DFT results

LaGaO3 (Imma, #74) ((010)-plane biaxial strain: -0.8%) was studied in DFT-PBEsol, where its calculated smallest direct gap equals 3.677 eV. Experimentally, unstrained LaGaO3 (Pnma) has a band gap of 4.4 eV.

Within HSE06@PBE, Cs2CdSe2O6 (R-3m, #166) ((10-10)-plane biaxial strain: -0.75%) is found to have a calculated smallest direct gap of 5.739 eV.

ordered Si0.5Ge0.5 (P-3m1, #164) was studied in GW (G₀W₀@PBE), where its calculated smallest direct gap equals 1.258 eV.

ZnSe (P4/nmm) was studied in HSE06+D3(BJ), where its calculated smallest direct gap equals 2.602 eV. Experiment gives ZnSe (F-43m) a band gap of 2.8 eV (0 K).

ilmenite-type ZnSnO3 (R-3) (+3% biaxial strain in the (0001) plane) was studied in DFT-HSE06, where its calculated smallest direct gap equals 2.946 eV. As measured, unstrained ZnSnO3 (R-3) has an optical gap of 3.7 eV (at an unstated temperature, by optical absorption).

Within GLLB-SC, BaAg2SnS4 (I222, #23) ((001)-plane biaxial strain: +1%) is found to have a calculated smallest direct gap of 2.074 eV.

MgGeO2 (P4mm, #99) was studied in DFT (LDA), where its calculated smallest direct gap equals 2.133 eV.

Ag3VO4 (C2/c, #15) ((001)-plane biaxial strain: -2.25%) was studied in DFT-PBEsol, where its calculated smallest direct gap equals 1.108 eV.

Within DFT (LDA), GeC (P63mc, #186) (same cell size and shape as SiC) (remark: doubtful: the pseudopotential, basis or grid may have caused an error) is found to have a calculated smallest direct gap of 4.048 eV.

Within GW (G₀W₀@PBEsol), BaBrI (F-43m) is found to have a calculated smallest direct gap of 6.013 eV. Experiment gives BaBrI (Pnma) an optical gap of 5.3 eV (78 K).

A free-standing 2D crystal of Bi3SbSe6 (uniaxial strain εyy = +1%, y in-plane and ⊥ shortest lattice vector) was studied in rSCAN, where its calculated smallest direct gap equals 1.289 eV.

MgScS2I (I-4m2) (on the lattice of MgScSe2I) was studied in GW (G₀W₀@PBE), where its calculated smallest direct gap equals 3.420 eV.